r2SCAN gives CuNb3O8 (P21/c) a formation energy per atom of -2.57 eV/atom.

r2SCAN+U predicts that O4TiV (C2/m) has a formation energy per atom of -2.84 eV/atom.

r2SCAN gives Ti2V8Cd2Al4C5 (P-3m1) a formation energy per atom of -0.56 eV/atom.

r2SCANh predicts that Al16CdO32Sn7 (Pm) has a formation energy per atom of -2.68 eV/atom.

r2SCAN gives BFePt (Cmcm) a formation energy per atom of -0.21 eV/atom.

r2SCAN+U predicts that Ba4Mg2MnMo2O18Sr2Zr (Immm) has a formation energy per atom of -2.92 eV/atom.

r2SCAN gives BCoNi2 (Pnma) a formation energy per atom of -0.16 eV/atom.

HSE06 predicts that Cs2Cu2S4Th (Pnnm) has a formation energy per atom of -1.34 eV/atom.

PBEsol predicts that Mg7Nb18O36 (Pm) has a formation energy per atom of -2.56 eV/atom.

r2SCAN predicts that HfP2Ta (Pmmn) has a formation energy per atom of -1.02 eV/atom.

r2SCAN predicts that BiKO6PbTe (P21) has a formation energy per atom of -1.37 eV/atom.

r2SCAN predicts that L21 Ag2InY has a formation energy per atom of -0.41 eV/atom.

r2SCAN+rVV10 predicts that Ag2CdSeSiTe3 (Cm) has a formation energy per atom of -0.23 eV/atom.

r2SCAN predicts that KO2Sc (Pna21) has a formation energy per atom of -2.93 eV/atom.

r2SCAN+rVV10 gives SrMg2N2 (P-3m1) a formation energy per atom of -0.93 eV/atom.

optB88-vdW predicts that 3R-tantalum disulfide has a formation energy per atom of -1.14 eV/atom. Experiment gives TaS2 (P63/mmc) a formation enthalpy of -354 kJ/mol (powder, Kubaschewski's thermochemical tables).